CuAu-ordered AsGa2P, biaxially strained by +2.25% in the (001) plane by GW (G0W0 from PBE) → calculated bandgap 1.5 eV; vs experiment: unstrained AsGa2P (alloy, F-43m): band gap 2.0 eV (300 K)
rock-salt OSr (Fm-3m), under 3 GPa by GW (G0W0 from PBE) → calculated bandgap 4.9 eV; vs experiment: OSr (Fm-3m) at ambient pressure: band gap 5.7 eV
B3 AlP by TPSS → calculated bandgap 1.7 eV; vs experiment: band gap 2.45 eV (300 K, indirect absorption edge)
wurtzite GaN (P63mc), -1% uniaxial strain along [0001] by GW (G0W0 from PBE) → calculated bandgap 3.2 eV; vs experiment: unstrained GaN (P63mc): band gap 3.34 eV
defect chalcopyrite CdIn2Se4 (I-4) by PBE0@PBE → calculated bandgap 2.3 eV; vs experiment: band gap 1.3 eV (β, indirect, absorption edge)
BGaP2 (P3m1), biaxially strained by +2% in the (0001) plane by GW (G0W0 from PBE) → calculated bandgap 1.2 eV
Al3NP2 (P3m1), on the lattice of Ga3NP2 by B3LYP → calculated bandgap 1.4 eV
MgSe2Zn (R-3m) by GGA-PBE → calculated bandgap 0.3 eV
half-Heusler BiPdY by TASK → calculated bandgap 0.3 eV; vs experiment: band gap 0.1 eV (4.6 K, scanning tunnelling spectroscopy)
NNaO2 (Imm2) by r²SCAN → calculated bandgap 2.8 eV; vs experiment: optical gap 3.14 eV (293.15 K, optical absorption edge)
sphalerite-type CdSe, under 4.5 GPa by GW (G0W0 from PBEsol) → calculated bandgap 1.4 eV; vs experiment: CdSe (sphalerite, F-43m) at ambient pressure: band gap 1.7 eV (300 K, direct)
K2Se (Fm-3m), using the K2Te cell parameters by HSE06@PBE → calculated bandgap 2.6 eV
AlGa3P4 (I-42m) by LDA → calculated bandgap 1.5 eV
Pb2MoWO8 (I-4) by LDA → calculated bandgap 2.6 eV
cubic SiV3, under 6 GPa by GGA-PBE → calculated bandgap 0.0 eV; vs experiment: SiV3 (Pm-3n) at ambient pressure: band gap 0 eV (a metal, no gap)
w-BN (P63mc), shear strain of +3% between the [1-100] and [0001] directions by HSE03 → calculated bandgap 6.2 eV; vs experiment: unstrained BN (phase not stated): band gap 6.4 eV (300 K, indirect)
rock-salt HNa by HSE → calculated bandgap 4.9 eV
CdSe2Zn (P-4m2), under 6 GPa by HSE06@PBE → calculated bandgap 2.0 eV; vs experiment: CdSe2Zn (alloy, F-43m) at ambient pressure: band gap 2.1 eV (experimental value quoted from Adachi's 2009 compilation)
ZrSiC2 (P3m1), +2.4% uniaxial strain along [11-20], other dimensions held by HSE06@PBE → calculated bandgap 1.7 eV
zinc-blende OZn, under 10 GPa by WC → calculated bandgap 0.7 eV; vs experiment: OZn (zinc blende, F-43m) at ambient pressure: band gap 3.27 eV
BNbV (P3m1) by GGA-PBEsol → calculated bandgap 0.0 eV
C54 Si2Ti (Fddd), under 12 GPa by r²SCAN → calculated bandgap 0.0 eV; vs experiment: Si2Ti (Fddd) at ambient pressure: band gap 0 eV (a metal, no gap)
fcc Ir (Fm-3m), +1.8% shear strain between [001] and [110] by r²SCAN → calculated bandgap 0.0 eV; vs experiment: unstrained Ir (Fm-3m): band gap 0 eV (a metal, no gap)
CHf (Fm-3m), using the TaC cell parameters by r²SCAN → calculated bandgap 0.0 eV
PtS (P42/mmc), +1.5% uniaxial strain along [001] by LDA → calculated bandgap 0.2 eV; vs experiment: unstrained PtS (P42/mmc): optical gap 0.8 eV (300 K, direct)
zinc-blende GeSi, under 0.5 GPa by GW (G0W0 from PBE) → calculated bandgap 1.0 eV; vs experiment: Si0.5Ge0.5 (alloy, amorphous): optical gap 1.43 eV (film, hydrogenated a-Si,Ge:H, about 50 at.% Ge, magnetron sputtered, Tauc plot)
CdHgTe2 (P3m1) by HSE → calculated bandgap 0.5 eV
B2 LuMg (Pm-3m) by LDA → calculated bandgap 0.0 eV
Pt3Zn (Pm-3m), using the Pt3Sn cell parameters by PW91 → calculated bandgap 0.0 eV
BInN2 (P-4m2) by GW (G0W0 from PBE) → calculated bandgap 1.5 eV
Al2O4Zn spinel by rSCAN → calculated bandgap 4.7 eV
F4K3Na (Pm-3m) by PBE0@PBE → calculated bandgap 8.7 eV